## SnFeCu2S4 (Fmm2), germanium substituting for tin, 1 in 4
PBE results
net spin magnetic moment per cell: 0.001 μ_B
largest local magnetic moment (spin contribution): 3.104 μ_B

## Y2GeSiO7 (Cm)
HSE06@PBE results
calculated largest energy gap near the Fermi level: 6.168 eV
calculated energy separation between the highest filled and lowest empty states: 6.168 eV

## thortveitite-type In2Ge2O7 (C2/m), (110) surface plane, 16.0 Å film
optB88-vdW results
remark: doubtful: it includes the strain energy of another functional's geometry
surface formation energy: 1.04 J m⁻²

## LiCsTeO4 (I-4), (100) surface plane, 15.1 Å film
PBE+D3(BJ) results
remark: doubtful: it includes the strain energy of another functional's geometry
surface formation energy: 0.36 J m⁻²

## CuAgCl2 (P3m1)
PET-OMat-S (machine-learned potential) results
mean atomic volume: 23.0 Å³ per atom

## AlGe2TaO8 (I-4m2)
PBE results
remark: doubtful: it includes the strain energy of another functional's geometry
E_form: -2.11 eV/atom

## Al3GaN4 (P3m1), neutral aluminum interstitial, 32-atom cell, from the pure elements
SevenNet-0 (machine-learned potential) results
energy of formation: 5.52 eV

## Al2BiTiO6 (R3)
r2SCAN results
DOS near E_F (about ±0.4 eV): 0.354 states/eV per atom
degree of spin polarisation around E_F: 99.77 %
largest local magnetic moment (spin contribution): 0.867 μ_B

## Si2GeSn (P3m1), bismuth substituting for germanium, 1 in 9
PET-OMat-S (machine-learned potential) results
substitutional energy: 1.16 eV

## CoTiSi (Pnma)
r2SCAN results
DOS near E_F (about ±0.4 eV): 0.714 states/eV per atom

## NiPdSi2 (Pmm2), (110) surface plane, 9.1 Å film
r2SCAN+rVV10 results
DOS near E_F (about ±0.2 eV): 0.240 states/eV per atom

## SnGe7 (Pmm2), antimony substituting for tin, 1 in 4
rev-vdW-DF2 results
remark: doubtful: it includes the strain energy of another functional's geometry
substitutional energy: 0.33 eV

## MoSSe (P6_3mc), two-dimensional (2D) nanosheet, 1 layer
LDA results
remark: doubtful
E_vac − E_CBM: 3.84 eV

## bcc Mo
r2SCAN results
cell parameter a: 3.151 Å
measured: a = 3.14 Å (bcc, 298 K)

## Ni2LaGe2 (I4/mmm), (100) surface plane, 6.2 Å film
r2SCAN results
electron work function: 3.84 eV

## SnZrNb2O8 (I-42m)
PBEsol results
mean atomic volume: 10.8 Å³ per atom

## zincblende ZnS (F-43m)
PET-OMAD-S+D3(BJ) (machine-learned potential) results
polycrystalline shear modulus in the Voigt-Reuss-Hill approximation: 33.04 GPa
Hill Young's modulus E_H: 87.31 GPa
c11: 107.3 GPa
c12: 68.50 GPa
c44: 47.21 GPa
isotropic Poisson ratio (VRH): 0.321
measured: shear modulus 33 GPa (cubic, polycrystal, 293 K, isotropic average from single-crystal data), Young's modulus 74.5 GPa (Cleartran), C11 104.6 GPa (zincblende, 300 K), C12 65.3 GPa (zincblende, 300 K), C44 44.3 GPa (zincblende, single crystal, 298 K), Poisson's ratio 0.31 (sphalerite, isotropic polycrystal average)

## SiC (P3m1), N substituting for C (site 1 of 5), 1 in 20
r2SCAN results
substitutional energy: 0.01 eV

## Co3Mn (Pm-3m)
PBEsol results
remark: doubtful
E_form: 0.08 eV/atom

## corundum-type In2O3, (0001) surface plane, 4.9 Å film
LAK results
ionisation energy: 5.75 eV
measured: In2O3 (Ia-3): ionisation energy 8.15 eV

## zincblende GaP, (110) surface plane, 3.8 Å film
RPBE results
ionisation energy: 5.61 eV
measured: ionisation energy 6.01 eV ((110) face)

## GeC7 (P-43m), Ca substituting for Ge, 1 in 8
LDA results
substitutional energy: 8.35 eV

## alpha-GeS, two-dimensional (2D) nanosheet, 3 layers
PBE0@PBE results
calculated min. direct gap: 2.656 eV
measured: bulk GeS (Pnma): smallest direct gap 1.6 eV (single crystal, room-temperature absorption)

## SnSe2 (P6_222), (10-11) surface plane, 10.1 Å film
HSE06 results
remark: doubtful: the cells may differ in a second way, such as a distortion that only some of them made, so their differences needn't come from the stated change
calculated min. direct gap: 1.204 eV
measured: bulk SnSe2 (CdI2 type, P-3m1): smallest direct gap 1.62 eV (single crystal, 300 K, forbidden direct transitions, optical absorption edge)

## HfSSe (P-3m1), neutral S vacancy, 24-atom cell
r2SCAN results
remark: doubtful: the moment doesn't fit the electron count, so bands are partly filled on this k-mesh
net spin magnetic moment per cell: 1.703 μ_B
largest local magnetic moment (spin contribution): 0.203 μ_B

## LiGaTe2 (R3m), (11-20) surface, 19.8 Å film
PBEsol0 results
ionisation energy: 5.98 eV

## ZnLiKS2 (I-4m2), (100) surface plane, 5.9 Å film
PBE results
E_vac − E_CBM: 3.15 eV

## marcasite CrSb2
r2SCAN results
remark: not the ground state
net magnetization: 0.99 μB/atom
measured: CrSb2 (I4/mcm): saturation moment per atom 0.4 μB (saturation moment)

## Zn2CdMgO4 (P3m1)
MACE-MPA-0 (machine-learned potential) results
polycrystalline shear modulus in the Voigt-Reuss-Hill approximation: 32.94 GPa
Hill Young's modulus E_H: 89.52 GPa
c11: 149.0 GPa
c12: 83.25 GPa
c13: 76.62 GPa
c33: 184.8 GPa

## NiSi (Pmmn), (100) surface plane, 13.3 Å film
PBEsol results
surface formation energy: 1.77 J m⁻²

## Ta3HfC4 (R-3m)
RPBE results
DOS near E_F (about ±0.4 eV): 0.290 states/eV per atom

## Be2Pb2As3P (R3m)
r2SCAN results
DOS near E_F (about ±0.4 eV): 0.095 states/eV per atom